Computed values

Mg$_4$NiO$_5$ (C2/m), temperature: 300 by r2SCAN+U -> four-phonon contribution to the total scattering rate of heat-carrying phonons at room temperature (BTE, r2SCAN+U) 5.8 %, mean free path at which the normalized cumulative κ$_{ph}$ reaches 0.5 at room temperature in r²SCAN+U BTE calculations 67.1 nm, enhancement of lattice thermal conductivity by isotopic purification at room temperature (r2SCAN+U) 6.1 %
Bi$_2$Re$_2$O$_7$ (Fd-3m) by DFT-r2SCAN -> cell volume per atom 13 Å³ per atom
NaPrP2S6 (P21/c) by DFT-r2SCAN -> cell volume per atom 23 Å³ per atom [experiment: volume 22.27 Å³/atom (298 K, diffraction)]
Ra4Re6O19 (I23) by DFT-r2SCAN -> density 9.05 g/cc, signed distance to the hull of all other phases (positive above) 0 meV/atom, crystal binding energy relative to isolated atoms 5.78 eV/atom, total density of states (TDOS) at E$_F$ 0.33 per eV per atom
Zr4C3 (C2/m), spin-orbit: if heavy by DFT-r2SCAN -> r2SCAN electron-phonon resistivity at room temperature in the lowest-resistivity direction, including any SOC correction 16.08 μΩ·cm, r2SCAN electrical resistivity anisotropy ratio (max/min, including any SOC correction) 2.50, electrical resistivity due to phonon scattering at 77 K in the Ziman approximation, using r2SCAN with any correction for spin-orbit interaction 1.64 μΩ·cm, temperature coefficient of the phonon-limited resistivity at room temperature (r2SCAN, with any spin-orbit correction) 0.470 % per K, electron transport relaxation time τ$_{tr}$ at room temperature (Drude model, r2SCAN, incl. any SOC correction) 15.6 fs, unscreened plasma frequency (r2SCAN, spin-orbit corrected where applicable) 3.68 eV
Cu$_2$B$_2$Se$_3$S (C2) by DFT-r2SCAN -> high-frequency dielectric constant ε$_∞$ (r2SCAN) 8.61
PtVO4 (C2/m), temperature: 300, mass of: Pt, mass: 48.0 by Boltzmann equation in the hybrid HSE06, with Pt's mass set to 48 -> average phonon linewidth-to-frequency ratio at room temperature from the HSE06 Boltzmann transport equation with the mass of one element altered 1.13 %, κ$_C$/(κ$_P$ + κ$_C$) at room temperature (phonon BTE, HSE06, mass substitution on one element) 1.17 %, four-phonon scattering fraction for heat-carrying phonons at room temperature (BTE, HSE06, one element's mass changed) 3.9 %, phonon mean free path at 50% cumulative lattice thermal conductivity at room temperature (BTE, HSE06, one element's mass changed) 124.3 nm
SrAlSn (P3m1) by DFT (LDA) -> bulk modulus B 46 GPa
InGaO$_3$ (P6$_3$/mmc), temperature: 300, grain: 20 by Boltzmann equation in PET-MAD, on a structure that the potential relaxed and DFT didn't -> off-diagonal share of the lattice thermal conductivity at room temperature in an MLIP-based BTE calculation 1.34 %, proportion of heat-carrying phonon scattering due to 4-phonon interactions at room temperature (Peierls-Boltzmann equation, machine-learning force field) 4.1 %, thermal-conductivity-weighted median phonon mean free path at room temperature from the BTE with a machine-learning interatomic potential 90.1 nm, aa component of the lattice thermal conductivity tensor at room temperature (phonon Boltzmann equation, ML interatomic potential) 24.57 W/m·K, MLIP-BTE κ$_l$ ∥ b at room temperature 24.57 W/m·K, lattice contribution to the c-axis thermal conductivity at room temperature from Boltzmann transport theory with a machine learning potential (MLP) 18.06 W/m·K
Bi6Mo2TeO18 (Pc) by a switching path (energies and Berry phases in r2SCAN) -> intrinsic coercive electric field E$_c$ 17.8 MV/cm
CaNiCuP$_2$ (I-4m2) by r2SCAN with the coupling to phonons -> linear specific heat coefficient at the r2SCAN level 3.53 mJ/(mol K²)
CaHfNi$_2$BiSb (P-4m2) by DFT-r2SCAN -> cell volume per atom 21 Å³ per atom